Pb4HfZr3S12 (space group Pm) was studied in DFT-LDA, where its theoretical smallest direct gap equals 1.212 eV. LaSc3As4Se4 (space group Pm) (ε_biax = +2.25% in the (010) plane, all other strains zero) was studied in evGW0@r²SCAN, where its theoretical smallest direct gap equals 0.982 eV. BaPb2Ta2O8 (space group R3m) was studied in LAK, where its theoretical smallest direct gap equals 4.433 eV. Experiment gives unstrained Se0.5Te0.5 (alloy, P3121) an optical gap of 0.75 eV (approximate, nominal composition, optical absorption). TeSe (space group P1) (+1% [100] uniaxial strain) was studied in GLLB-SC (remark: doubtful: the step to a band edge, which was taken from another method's bands, may not hold here), where its theoretical smallest direct gap equals 1.496 eV. Na4UO5 (space group I4/m) was studied in DFT (PBEsol), where its theoretical smallest direct gap equals 2.243 eV. RaSrBiSbO6 (space group F-43m) was studied in hybrid DFT (HSE06), where its theoretical smallest direct gap equals 4.026 eV. K2SnF6 (space group P-31m) was studied in DFT-LDA, where its theoretical smallest direct gap equals 5.342 eV. GeSiCSn (space group I2_12_12_1) (+2% [010] uniaxial strain) was studied in evGW@r²SCAN, where its theoretical smallest direct gap equals 1.352 eV. Within LC-ωPBE, Pb6Cd4Se4TeS5 (space group Pm) (-4.5% uniaxial strain along [100]) (remark: doubtful: the step to a band edge, which was taken from another method's bands, may not hold here) is found to have a theoretical smallest direct gap of 4.654 eV. Cs2SeS2 (space group Cmc2_1) (-2% [001] uniaxial strain) was studied in M06-2X, where its theoretical smallest direct gap equals 4.457 eV. SiBi4Se7 (space group P-3m1) was studied in PBE0-1/3+SOC, where its theoretical smallest direct gap equals 0.920 eV. Within hybrid DFT (HSE06), LuScB2O6 (space group R-3) is found to have a theoretical smallest direct gap of 6.589 eV and a hole mass (harmonic mean over directions) of 1.502 m_e. Within sX-LDA, Ag4In4Se5S3 (space group P1) (+2% biaxial strain in the (001) plane) is found to have a theoretical smallest direct gap of 1.073 eV. Within LC-ωPBE, C2HCl5 (space group Pnma) (at 2 GPa) is found to have a theoretical smallest direct gap of 12.22 eV. Na2YSbTe4 (space group P2/m) was studied in hybrid DFT (HSE06), where its theoretical smallest direct gap equals 1.715 eV and its hole mass (harmonic mean over directions) equals 0.312 m_e. Within r²SCAN+rVV10, In2GeCl6 (space group P-3m1) (remark: doubtful: two programs disagree under rev-vdW-DF2) is found to have a theoretical smallest direct gap of 2.206 eV. Within DFT-LDA, H8TiN2F6 (space group P-3m1) (pressure: 1 GPa) is found to have a theoretical smallest direct gap of 5.083 eV. Ag2GaBiGeO6 (space group C2) was studied in hybrid DFT (HSE06), where its theoretical smallest direct gap equals 3.618 eV and its median energy of the optical transitions equals 7.719 eV. Experiment gives unstrained PbCl2 (orthorhombic, Pnma) a band gap of 4.86 eV (5 K, from n=1 and n=2 excitons, assumed hydrogenic, exciton series). cotunnite (PbCl2) (space group Pnma) (+1.5% shear strain between [010] and [100]) was studied in DSH, where its theoretical smallest direct gap equals 5.801 eV. Zn2CdO3 (space group Cmc2_1) was studied in DFT (PBEsol), where its theoretical smallest direct gap equals 0.212 eV. Within DFT-LDA, SeS2 (space group P-3m1) is found to have a theoretical smallest direct gap of 0.851 eV. In experiments on Sb2S3 (Pnma) at ambient pressure, the smallest direct gap is 1.72 eV (single crystal, optical absorption). Sb2S3 (space group R-3c) (at 1.5 GPa) was studied in hybrid DFT (HSE06), where its theoretical smallest direct gap equals 1.619 eV and its median energy of the optical transitions equals 4.525 eV. Mg2Hg3Se5 (space group I-4m2) was studied in WC, where its theoretical smallest direct gap equals 0.462 eV. In the lab, PbO (P4/nmm) shows a smallest direct gap of 2.84 eV (300 K, optical absorption). massicot (PbO) was studied in hybrid DFT (HSE06), where its theoretical smallest direct gap equals 3.231 eV and its median energy of the optical transitions equals 6.176 eV.